Computed values

C15 ZrFe₂; rVV10; spin moment of Zr 0.37 μB; spin moment of Fe 1.83 μB; vs experiment: ordered moment 0.32 μB (for Zr, opposite to the moments of iron, at 4.2 K, by polarised neutron diffraction, on a single crystal), ordered moment 1.56 μB (MgCu2 type, for Fe)
C15 ZrZn₂; optB88-vdW; spin moment of Zr 0.52 μB
tetragonal Zr₂Co (space group I4/mcm, #140); r²SCAN; spin moment of Zr 0.02 μB; spin moment of Co 0.54 μB
hexagonal ZrCl₃ (space group P6₃/mcm, #193); r2SCAN-L; spin moment of Zr 0.00 μB
cubic Zr₃Al (space group Pm3̄m, #221); r2SCANh; spin moment of Zr 0.00 μB
C15 ZrCo₂; r2SCAN+D3; spin moment of Zr 0.33 μB; spin moment of Co 1.36 μB
C15b ZrNi₅; PBE0; spin moment of Zr 0.31 μB; spin moment of Ni 1.04 μB